Cu2ZnSnTe2Se2 in P1 was studied in r²SCAN, where its bulk modulus equals 57 GPa.

Cd2Ge2AsP3 in C2 was studied in r2SCAN+rVV10, where its bulk modulus equals 73 GPa.

Within r²SCAN, CaCr4C4 in I4/m is found to have a bulk modulus of 188 GPa.

In experiments on CaTe (Fm-3m), the bulk modulus is 41.8 GPa (high-pressure X-ray diffraction). Within r2SCAN+rVV10, calcium monotelluride in P63/mmc is found to have a bulk modulus of 42 GPa.

antiperovskite Sc3AlC was studied in r2SCAN+rVV10, where its bulk modulus equals 108 GPa.

Within r²SCAN, Zr5Ga3 in P63/mcm is found to have a bulk modulus of 113 GPa.

Within r2SCAN+rVV10, Tm5IrSb2 in Pbam is found to have a bulk modulus of 72 GPa.

Within r²SCAN, SnBrCl in Pnma is found to have a bulk modulus of 12 GPa.

Within r2SCAN+rVV10, Mg2RhAg in P4/mmm is found to have a bulk modulus of 95 GPa.

Pd3In2As in Cmcm was studied in r²SCAN, where its bulk modulus equals 118 GPa.

Pt2Al3 in P-3m1 was studied in r²SCAN, where its bulk modulus equals 169 GPa.

Within r2SCAN+rVV10, SrGeN2 in P21/c is found to have a bulk modulus of 103 GPa.